Calculated properties

Within GGA-PBEsol, Mo3P (trimolybdenum phosphide) [I-42m] is found to have a near-Fermi-level density of states (DOS, window half-width ≈ 0.4 eV) of 0.682 states/eV per atom.

TiMo3C4 [C2/m] (+0.5% biaxial strain in the (001) plane) was studied in GGA-PBEsol, where its unit-cell parameter a equals 10.23 Å, its lattice constant b equals 3.049 Å, its unit cell dimension c equals 5.268 Å, its crystallographic density Dx equals 7.883 g/cc, its mean nearest-neighbor separation equals 2.139 Å and its shortest Mo–X distance (X in the first shell) equals 2.122 Å.

Ge5S3Te2 [I4/mmm] was studied in SevenNet-0 (machine-learned potential) (remark: without LO-TO splitting), where its ω_max(Γ) equals 195 cm-1.

Within MACE-MPA-0 (machine-learned potential), Pt3Al3BC [Amm2] (remark: doubtful: it relaxed to a cell whose proportions differ from the given one's by over 8%) is found to have a V/N of 15.8 Å³/atom.

In experiments on CdS (F-43m), the volume is 24.81 Å³/atom (diffraction). Within rSCAN, hawleyite (cadmium monosulfide) is found to have a V/N of 25.2 Å³/atom.

LaBiV2O8 [I-4m2] was studied in GGA-PBEsol, where its calculated direct band gap equals 3.214 eV.

A sheet of zinc lead chloride (ZnPbCl6) was studied in DFT-LDA (remark: doubtful), where its orientationally averaged effective hole mass (harmonic average) equals 2.664 m₀.

Sr2BiTaO6 [Pmm2] was studied in rev-vdW-DF2, where its V/N equals 16.8 Å³/atom.

ReMoSSe3 [P3m1] was studied in DFT-LDA, where its near-Fermi-level density of states (DOS, window half-width ≈ 0.2 eV) equals 0.574 states/eV per atom and its maximum atom-resolved spin moment equals 0.000 μ_B.

Within GGA-PBEsol, intermetallic MnIr3 [Cmcm] is found to have a near-Fermi-level density of states (DOS, window half-width ≈ 0.4 eV) of 0.958 states/eV per atom and a maximum atom-resolved spin moment of 2.025 μ_B.

Within r²SCAN, potassium chromium gallium oxide (K2Cr2Ga2O7) [P-3m1] is found to have a net magnetization of 0.00 μ_B/atom.

Within GGA-PBEsol, intermetallic MgW [Cmmm] (+0.75% (001) biaxial strain) is found to have a lowest optical-branch frequency at the BZ center (negative for an imaginary mode) of 109.2 cm-1.

magnesium tin oxide (MgSn3O4) [P4mm] was studied in r²SCAN+rVV10, where its lowest optical-branch frequency at the BZ center (negative for an imaginary mode) equals 33.77 cm-1.

Within GFN1-xTB (tight binding), SnSi3C2Ge2 [Cm] (+1% (001) biaxial strain) is found to have an elastic strain energy of 1.849 meV per atom and an average in-plane stress (tensile positive) of 1.753 GPa.

In3GaAlSb5 [Cm] (+3% biaxial strain in the (100) plane, other dimensions held) was studied in GGA-PBE, where its elastic strain energy equals 16.54 meV per atom and its average in-plane stress (tensile positive) equals 2.488 GPa.

Within HSE06@PBE, Ge3Sn3N8 [R-3m] (-2% (11-20) biaxial strain) is found to have a calculated electronic band gap of 1.66 eV.